DFT results

Q: What does r²SCAN give for BaNi (Cmcm) (remark: the magnetic order is undecided)?
A: The magnetic moment is 0.0 μ_B/atom.

Task: estimate the r²SCAN result for BaRh$_2$SiS$_6$ (P-1).
Answer: calculated density 4.23 g/cc, energy relative to the most stable decomposition products 29 meV/atom and cohesive energy E$_c$ 4.60 eV/atom

Task: estimate the PBEsol+DMFT at 600 K, paramagnetic result for La$_3$Cr$_2$N$_6$ (I4/mmm) (double counting: following, bands: pbesol, kelvin: 600).
Answer: DMFT bandgap E$_g$ in the PM phase 0.0 eV, m*/m$_{band}$ (DMFT) 1.50, DMFT Sommerfeld coefficient C$_{el}$/T per formula unit 23.9 mJ/(mol K²), largest dynamically screened local magnetic moment along a single axis in the paramagnetic phase (DMFT) 0.64 μ_B and highest DMFT-calculated instantaneous local moment along the quantization axis 1.94 μ_B

Q: What does diffusion Monte Carlo on cohesion (with LDA's fixed nodes, against r²SCAN+rVV10) give for Mg$_3$Te$_2$Se (Cc)?
A: The DMC correction to the cohesive energy is -0.08 eV/atom.

Task: estimate the r²SCAN+U result for monoclinic tungsten dioxide.
Answer: bulk modulus B 243 GPa

Task: estimate the r²SCAN+DMFT at 600 K result for vanadium monoxide (Cmcm).
Answer: DMFT magnetic-ion character of the band-edge states (lesser of the two edge values, 0 if there is no gap or a broad band defines it) 92 %

Task: estimate the r²SCAN result for Sc4Fe7Si6 (Im-3m).
Answer: magnetic moment 0.4 μ_B/atom

Q: What does r²SCAN+rVV10 give for V3Te2Se (Pmma)?
A: The ΔH$_f$ is -0.8 eV/atom.

Task: estimate the r²SCAN+rVV10 result for Tl$_2$BeSnTe$_4$ (I-42m).
Answer: calculated density 7.08 g/cc, energy relative to the most stable decomposition products 28 meV/atom and cohesive energy E$_c$ 3.08 eV/atom

Q: What does PBEsol give for BaCoN (Cmcm)?
A: The maximum local magnetic moment is 0.99 μ_B, the saturation magnetization is 0.00 T, the unsigned degree of spin polarisation at E$_F$ is 0.00 % and the energy of the lowest non-ferromagnetic order relative to the ferromagnetic state is -20 meV per magnetic atom.

Q: What does r²SCAN give for Tl$_4$O(CO$_3$) (P-1)?
A: The calculated density is 8.00 g/cc, the energy relative to the most stable decomposition products is 14 meV/atom and the cohesive energy E$_c$ is 4.06 eV/atom.

Task: estimate the r²SCAN result for NbFe$_4$Al$_8$ (I4/mmm).
Answer: atomic volume 14 Å^3/atom

In the lab, Mn2TiO4 (Fd-3m) shows a volume of 11.67 Å³/atom (diffraction).
Q: What does r²SCAN+U give for Mn2TiO4 (Imma)?
A: The atomic volume is 12 Å^3/atom.

Task: estimate the r²SCAN+rVV10 result for half-Heusler VNiSb.
Answer: ΔH$_f$ -0.2 eV/atom

Experimentally, MoO2 (P42/mnm) has a volume of 11.02 Å³/atom (diffraction).
Task: estimate the r²SCAN+U result for rutile molybdenum dioxide.
Answer: atomic volume 12 Å^3/atom

Q: What does r²SCAN give for Ti$_4$MoNi$_3$ (Pmma)?
A: The calculated density is 6.89 g/cc, the cohesive energy E$_c$ is 5.09 eV/atom and the total DOS at the Fermi energy is 0.861 per eV per atom.

Q: What does r²SCAN+rVV10 give for Al2BiSb (R-3m)?
A: The ΔH$_f$ is 0.1 eV/atom.

Task: estimate the r²SCAN result for RbTlFeCrVO5(PO4) (C2/m).
Answer: atomic volume 15 Å^3/atom

Task: estimate the r²SCAN result for palladium ditelluride (R-3m).
Answer: occupied Pd d-band center -3.96 eV

Q: What does r²SCAN give for CuAu-I-type MnPd?
A: The magnetic moment is 0.0 μ_B/atom.

Task: estimate the r²SCAN result for Mg4HfPd15 (P4/mmm).
Answer: ΔH$_f$ -0.6 eV/atom

Task: estimate the r²SCAN+U result for Fe$_4$Ti$_3$O$_{12}$ (P1).
Answer: magnetic moment 0.0 μ_B/atom

Q: What does r²SCAN+rVV10 give for Cu$_4$Bi$_2$O (P1)?
A: The energy relative to the most stable decomposition products is 53 meV/atom.

Q: What does r²SCAN+U+rVV10 give for NiSiO3 (P-62m) (no spin)?
A: The shear modulus G is 22.8 GPa and the Young's modulus is 59.2 GPa.